Compound & Space group & System & lab value & Functional & Remark & Highest phonon wavenumber at q = 0 (without LO–TO splitting) [1/cm] \\
\hline
ZrTaSi & Fmmm & - & - & PET-OMAD-S (machine-learned potential) & without LO-TO splitting & 385 \\
HfPt3S8 & P-3m1, #164 & +3% biaxial strain in the (0001) plane & - & r2SCAN+D3(BJ) & without LO-TO splitting & 336 \\
YNiBi & P6_3/mmc, #194 & - & - & PET-OMat-S (machine-learned potential) & without LO-TO splitting & 195 \\
LaCuS2 & P3m1, #156 & - & - & r²SCAN & without LO-TO splitting & 321 \\
Cs2GeF2Cl4 & I4/mmm, #139 & at 1 GPa & - & r2SCAN+D3(BJ) & without LO-TO splitting & 580 \\
VSb2 & I4/mcm, #140 & on the lattice of FeSb2 & - & HSEsol & without LO-TO splitting & 236 \\
VTiSiC3 & P3m1, #156 & at 1.5 GPa & - & PBEsol & without LO-TO splitting & 789 \\
Mg2Hg2ZnSe5 & R3m & - & - & r²SCAN & without LO-TO splitting & 313 \\
PtAlO2 & R-3m & - & - & SevenNet-0 (machine-learned potential) & without LO-TO splitting & 706 \\
Cs2LiYI6 & Fm-3m, #225 & - & - & LDA & without LO-TO splitting & 228 \\
Rb2NaCaF6 & Fm-3m, #225 & at 3 GPa & - & HSE06 & without LO-TO splitting & 434 \\
Ga4Al2As3P3 & P3m1, #156 & - & - & r²SCAN & without LO-TO splitting & 444 \\
Mo2NiGa & F-43m, #216 & on the lattice of Fe2NiGa & - & PET-OMat-S (machine-learned potential) & without LO-TO splitting & 305 \\
Ni3AgN & Pm-3m & +3% biaxial strain in the (001) plane, other dimensions held & - & HSE06 & without LO-TO splitting & 565 \\
Hf3TaN3 & R3m, #160 & - & - & SevenNet-0 (machine-learned potential) & without LO-TO splitting & 501 \\
CsCl-type CoSi & Pm-3m & -0.5% uniaxial strain along [001] & unstrained CoSi (B20 cubic, P213): highest zone-centre phonon 423.4 cm⁻¹ (single crystal, 40 K, inelastic neutron scattering) & HSE06 & without LO-TO splitting & 278 \\